Simulation summary

formula & space group & case & method & result & measured \\
\hline
Hg$_{2}$ZnTe$_{3}$ & Cc, monoclinic & - & HSE06+D3 & calculated E$_{g}$ (direct) 0.77 eV; calculated E$_{g}$^SOC 0.48 eV; ρ 7.51 g/cc; E$_{compound}$ − E$_{competing}$ phases 3 meV per atom & - \\
K$_{2}$Na$_{2}$Hg$_{3}$MoS$_{8}$ & P2, monoclinic & - & HSE06 & calculated E$_{g}$ (direct) 1.98 eV & - \\
GdAg$_{11}$GaAs$_{3}$Se$_{16}$ & Cm, monoclinic & - & r2SCAN & calculated E$_{g}$ (direct) 0.27 eV & - \\
Cd$_{4}$PtO$_{6}$ & R-3c, rhombohedral & - & HSE06 & calculated E$_{g}$ (direct) 1.52 eV; calculated E$_{g}$^SOC 1.25 eV & - \\
InAlS$_{2}$ & I4/mcm, tetragonal & - & HSE06 & calculated E$_{g}$ (direct) 0.61 eV & - \\
BiAsS$_{3}$ & Pnma, orthorhombic & - & HSE06 & calculated E$_{g}$ (direct) 1.18 eV & - \\
LiMg$_{2}$MnN$_{4}$ & Pmn2$_{1}$, orthorhombic & non-spin-polarized & r2SCANh & calculated E$_{g}$ (direct) 1.89 eV; ρ 2.98 g/cc & - \\
Au$_{4}$Si$_{5}$O$_{12}$ & I-4, tetragonal & - & HSE06 & calculated E$_{g}$ (direct) 4.05 eV; calculated E$_{g}$^SOC 3.95 eV; ρ 3.29 g/cc; E$_{compound}$ − E$_{competing}$ phases 109 meV per atom & - \\
CuMg2ScO4 & P-3m1 & - & HSE06 & calculated E$_{g}$ (direct) 4.28 eV & - \\
La$_{6}$MoO$_{12}$ & R-3, rhombohedral & - & HSE06 & calculated E$_{g}$ (direct) 3.93 eV; ρ 6.18 g/cc; E$_{compound}$ − E$_{competing}$ phases 17 meV per atom & - \\
NaLi$_{10}$Ca$_{4}$NbSi$_{4}$S$_{20}$ & I222, orthorhombic & - & HSE06 & calculated E$_{g}$ (direct) 2.63 eV; calculated E$_{g}$^SOC 2.47 eV & - \\
KSr$_{2}$LaGe$_{2}$Se$_{2}$S$_{6}$ & P-1, triclinic & non-spin-polarized & r2SCAN+rVV10 & calculated E$_{g}$ (direct) 2.53 eV & - \\
Rb$_{15}$Ga(BF$_{4}$)Br$_{12}$Cl$_{3}$ & R3m, rhombohedral & - & HSE06 & calculated E$_{g}$ (direct) 4.98 eV; calculated E$_{g}$^SOC 4.86 eV & - \\
NaLa2NS2 & P-3m1 & - & HSE06 & calculated E$_{g}$ (direct) 2.29 eV & - \\
Ag$_{4}$Zn$_{4}$Sn$_{3}$O$_{12}$ & R3m, rhombohedral & - & HSE06 & calculated E$_{g}$ (direct) 1.00 eV; calculated E$_{g}$^SOC 0.93 eV; ρ 6.29 g/cc; E$_{compound}$ − E$_{competing}$ phases 80 meV per atom & - \\
half-Heusler HfNiSn & - & - & HSE06 & calculated E$_{g}$ (direct) 1.50 eV; calculated E$_{g}$^SOC 0.40 eV & band gap = 0.22 eV (half-Heusler, approximate, undoped) \\
HfZrO$_{4}$ & Pban, orthorhombic & - & HSE06 & calculated E$_{g}$ (direct) 6.07 eV; ρ 8.31 g/cc; E$_{compound}$ − E$_{competing}$ phases 42 meV per atom & - \\
AlO(OH) & P2$_{1}$/m, monoclinic & - & HSE06 & calculated E$_{g}$ (direct) 7.83 eV & - \\
Al$_{2}$Te$_{5}$ & C2/c, monoclinic & - & r2SCAN+rVV10 & calculated E$_{g}$ (direct) 1.35 eV & - \\
La$_{2}$ZnNiO$_{6}$ & P2$_{1}$/c, monoclinic & - & HSEsol & calculated E$_{g}$ (direct) 2.55 eV; calculated E$_{g}$^SOC 2.21 eV; ρ 7.42 g/cc; E$_{compound}$ − E$_{competing}$ phases 6 meV per atom & - \\
CaGaB3O7 & Cmme & - & HSE06 & calculated E$_{g}$ (direct) 6.97 eV; ρ 4.03 g/cc; E$_{compound}$ − E$_{competing}$ phases 13 meV per atom & - \\
AgRhS2 & R3m & - & HSE06 & calculated E$_{g}$ (direct) 1.80 eV; ρ 6.29 g/cc & - \\
LaBi$_{4}$CrV$_{5}$W$_{3}$O$_{32}$ & P1, triclinic & - & HSE06 & calculated E$_{g}$ (direct) 2.61 eV; calculated E$_{g}$^SOC 2.63 eV & - \\
BaHfGe2O7 & P21/c & - & HSE06 & calculated E$_{g}$ (direct) 5.82 eV & - \\
LaZnSbO & P4/nmm, tetragonal & - & r2SCAN+rVV10 & calculated E$_{g}$ (direct) 0.18 eV & - \\
RbCu(OH)$_{4}$ & C2/m, monoclinic & - & HSE06 & calculated E$_{g}$ (direct) 3.21 eV & - \\
Sc$_{3}$Au$_{3}$Sb$_{4}$ & I-43d, cubic & - & HSE06 & calculated E$_{g}$ (direct) 1.05 eV & - \\
chalcopyrite AgInSe$_{2}$ & - & - & HSE06 & calculated E$_{g}$ (direct) 0.93 eV; calculated E$_{g}$^SOC 0.87 eV & band gap = 1.24 eV (chalcopyrite, 300 K), band gap = 1.22 eV (chalcopyrite, 300 K, optical absorption) \\
In3TaO7 & C2221 & - & HSE06 & calculated E$_{g}$ (direct) 2.79 eV & - \\
cubic Na$_{2}$WO$_{4}$ & - & - & HSE06 & calculated E$_{g}$ (direct) 6.71 eV; calculated E$_{g}$^SOC 6.70 eV; ρ 5.10 g/cc; E$_{compound}$ − E$_{competing}$ phases -80 meV per atom & - \\
MgZrN2 & R-3m & - & HSE06 & calculated E$_{g}$ (direct) 3.18 eV; calculated E$_{g}$^SOC 2.02 eV & - \\
Ac$_{2}$GaN$_{3}$ & Cmcm, orthorhombic & - & HSE06 & calculated E$_{g}$ (direct) 2.16 eV; calculated E$_{g}$^SOC 2.00 eV & - \\